Task: estimate the r²SCAN+D3(BJ)-ATM+SOC result for a 2D slab of CdI2-type titanium ditelluride (2 monolayers).
Answer: calculated band gap 0.00 eV
Experimentally, bulk TiTe2 (P-3m1) has a band gap of 0 eV (metallic, no gap).